DFT results

[SevenNet-0 (machine-learned potential)] AlAsO₄ (aluminum arsenate) in I-4: cell volume per atom = 17.0 Å³ per atom [experiment: AlAsO4 (P3121): volume = 13.68 Å³/atom (diffraction)]
[HSE06] PdPtAg₂ intermetallic in F222: cell volume per atom = 16.2 Å³ per atom
[r2SCAN] Nb5Fe in P4/mmm: cell volume per atom = 17.0 Å³ per atom
[HSE06] ScPt2Zn in I4/mmm, -1.5% uniaxial strain along [100]: cell volume per atom = 15.6 Å³ per atom
[r2SCAN] Nb₆InSn intermetallic in Pm-3, -2% uniaxial strain along [001]: cell volume per atom = 18.6 Å³ per atom
[SG4] HfPS in P4/nmm: cell volume per atom = 15.9 Å³ per atom
[HSE06] HfSc2B6 in P6/mmm: cell volume per atom = 9.9 Å³ per atom
[PBEsol] Li₂YScSe₃S in Pm: cell volume per atom = 20.4 Å³ per atom